First-principles data

| formula | space group | experiment | method | bulk elastic modulus [GPa] |
|---|---|---|---|---|
| BeZrSi | No. 194 | - | r2SCAN meta-GGA | 145 |
| TiPbCa₂O₆ | No. 31 | - | DFT (PBEsol) | 151 |
| AlTi₃N | No. 221 | - | r2SCAN meta-GGA | 174 |
| Bi2Cd2O7 | Fd-3m | - | r2SCAN meta-GGA | 133 |
| Ru₄YSi₂ | No. 136 | - | r2SCAN meta-GGA | 217 |
| Nb₂YK₂CsO₈ | No. 164 | - | r2SCAN meta-GGA | 46 |
| Al₃Zr₇HfY | No. 11 | - | r2SCAN meta-GGA | 95 |
| Ca₄Ge₃Si | No. 6 | - | r2SCAN meta-GGA | 53 |
| tetragonal GeO₂ | - | bulk modulus 258 GPa (rutile, K' fixed at 7) | r2SCAN meta-GGA | 252 |
| In3Hf4O12 | R3 | - | r2SCAN meta-GGA | 194 |
| Co₂Ti₄O | No. 227 | bulk modulus 192 GPa (powder, 295 K, synchrotron XRD to 55.8 GPa) | r2SCAN meta-GGA | 183 |
| BeTi₆Ge₂ | No. 189 | - | r2SCAN meta-GGA | 133 |
| PtIr₂Er | No. 123 | - | DFT (PBEsol) | 235 |
| Ni₉TiGe₂ | No. 65 | - | r2SCAN meta-GGA | 215 |
| BiGaHf2O8 | P2 | - | r2SCAN meta-GGA | 180 |
| Mo5B6 | Cmmm | - | r2SCAN meta-GGA | 324 |
| Sc₂NbMoC₃H | No. 160 | - | r2SCAN meta-GGA | 200 |
| YB₃ | No. 26 | - | r2SCAN meta-GGA | 162 |
| Be₂NiV₂Si | No. 63 | - | r2SCAN meta-GGA | 169 |
| Hf₃PdO₈ | No. 3 | - | r2SCAN meta-GGA | 193 |
| Ta₂ZrB₆ | No. 191 | - | r2SCAN meta-GGA | 289 |
| Os₂Re₂MoTi₁₁B₁₆ | No. 25 | - | r2SCAN meta-GGA | 269 |
| L12 Ti3Al | Pm-3m | Ti3Al (P63/mmc): bulk modulus 113 GPa | r2SCAN meta-GGA | 109 |
| AlGaZn₂Ir₄ | No. 123 | - | r2SCAN meta-GGA | 244 |
| Sn₂CuLu₆ | No. 189 | - | r²SCAN+rVV10 | 70 |
| Co₂SrO₄ | No. 62 | - | DFT (PBEsol) | 195 |
| Ga₃Ti₂Hf₂Lu₂N₃ | No. 36 | - | r2SCAN meta-GGA | 142 |
| CdHgS₂ | No. 33 | - | r²SCAN+rVV10 | 62 |
| Tl2SrO4 | Pnma | - | r2SCAN meta-GGA | 117 |
| Zn₂₀O₁₉ | No. 6 | - | r2SCAN meta-GGA | 137 |
| AlBeCuSi₂S₇ | No. 144 | - | r2SCAN meta-GGA | 45 |
| thortveitite-type In₂Ge₂O₇ | No. 12 | - | r2SCAN meta-GGA | 150 |